DFT results

Na₃HF₂ (Immm), +1.6% [001] uniaxial strain by HLE16 → computed electronic band gap 6.35 eV
Al₃NPAs (P3m1) by SCAN (remark: doubtful: it includes the strain energy of another functional's geometry) → ΔH_f -0.64 eV atom⁻¹
Ta₂AlCo₅ (C222), -1.2% [100] uniaxial strain by MACE-MPA-0 (machine-learned potential) → volume 12.6 Å3/atom
W3MoS2Se6 (P3m1), +0.75% biaxial strain in the (0001) plane by r2SCAN+D3(BJ) (remark: without LO-TO splitting) → highest-frequency Γ mode without LO–TO splitting 420 cm⁻¹
TiMo₅Ir₂ (P4̄m2) by DFT (PBEsol) → C33 518.1 GPa, C44 87.62 GPa, Poisson's ratio (Voigt–Reuss–Hill average) 0.317, polycrystalline longitudinal sound velocity 5.946 km/s, transverse elastic wave velocity in the polycrystal 3.076 km/s, θ_D from elastic constants 415.2 K
CsK4F5 (C2/m) by DFT (r2SCAN) → ω_max(Γ) of the simulation cell 263.2 cm⁻¹
platinum(IV) sulfide (PtS₂) (C2/m) by HSE06+D3(BJ) → computed electronic band gap 1.15 eV; vs measured: PtS2 (P-3m1): band gap 0.7 eV (powder, quoted from Hulliger)
LaAg₄Si₂ (I4/mmm) by PET-OMat-S (machine-learned potential) → C11 41.92 GPa, C12 119.7 GPa, C13 54.59 GPa, C33 135.9 GPa, C44 -3.79 GPa
RbFeF6 (R-3m), on the lattice of RbRuF6 by r2SCAN+SOC → max. atomic spin moment m_s 2.483 μ_B, maximum absolute site-resolved orbital moment m_orb 0.002 μ_B
NiAs-type magnesium selenide by hybrid DFT (HSE06) → volume 20.4 Å3/atom
AuPt₂ (C2/m) by DFT (PBEsol) → volume 15.7 Å3/atom
Pt₂Cu (I4/mmm) by BEEF-vdW → resistivity–mean free path product in the basal plane 5.614 10⁻¹⁶ Ω m², c-axis resistivity–mean free path product 8.207 10⁻¹⁶ Ω m²